DFT results

Calculations on Hf2PtS6 in No. 164 (-2% uniaxial strain along [11-20]) with r²SCAN50+SOC yield a computed band gap of 3.81 eV. With rVV10, we obtain for TlCdFI2 in P21/m (remark: without LO-TO splitting) a highest zone-center phonon of 296 cm-1. Calculations on HfZrMoCu in P4mm with HSE06 yield a formation energy of -0.07 eV/atom. With GGA-PBEsol, we obtain for SZO in No. 11 a volume of 18.3 Å³/atom. Experimentally, SrZrO3 (Pnma) has a volume of 13.79 Å³/atom (diffraction).